[PET-OMAD-S (machine-learned potential)] LaTiSi2 (Pmn21, #31), (001) in-plane biaxial strain of -0.5%: volume per atom = 18.9 A^3/atom
[PET-MAD-S 1.6+D3(BJ) (machine-learned potential)] B7P3Sb4 (R3m, #160): bulk elastic modulus = 133 GPa
[PBE+D3(BJ)] AlIn5As6 (Cm), -1% uniaxial strain along [010] (remark: doubtful: the gap is so narrow that the bands may be crossed or inverted): computed minimum direct band gap = 0.021 eV
[MACE-MPA-0+D3(BJ) (machine-learned potential)] Sr2HfTiO6 (Amm2, #38), (001) in-plane biaxial strain of -1.6%: volume per atom = 12.9 A^3/atom
[MACE-MPA-0 (machine-learned potential)] In2GaAlO6 (Cm, #8): lowest zone-center optical phonon frequency (negative if imaginary) = 32.71 cm⁻¹
[MACE-MPA-0 (machine-learned potential)] Li8Se3O (Pm-3m, #221): E_form = -1.30 eV per atom
[GGA-PBE] ZrFeAuIn (P4mm, #99): electronic density of states near the Fermi level (within about 0.2 eV) = 0.570 states/eV per atom, ⟨v_F⟩ = 3.545 10⁵ m/s, maximum atom-resolved spin moment = 1.741 μ_B
[GGA-PBEsol] cubic perovskite potassium cadmium fluoride: volume per atom = 16.9 A^3/atom; vs expt.: KCdF3 (Pnma): volume = 16.13 Å³/atom (diffraction)
[GGA-PBEsol] GaAl3As4 (R3m): computed minimum direct band gap = 1.200 eV; vs expt.: Ga0.25Al0.75As (alloy, F-43m): smallest direct gap = 2.42 eV (300 K, Schottky barrier photoresponse)
[GLLB-SC] SnSi3O8 (C2/m): computed minimum direct band gap = 6.093 eV
[GGA-PBE] Ca2MgPbGe2 (P-4m2, #115), ordered P-4m2 structure with 100% unlike-atom pairs: a = 4.947 Å, lattice constant c = 6.985 Å, mass density = 4.439 g/cm^3, nearest-neighbor distance averaged over all atoms = 3.009 Å
[GGA-PBEsol] Rh3Pt (Imm2, #44) (remark: doubtful): mass density = 14.88 g/cm^3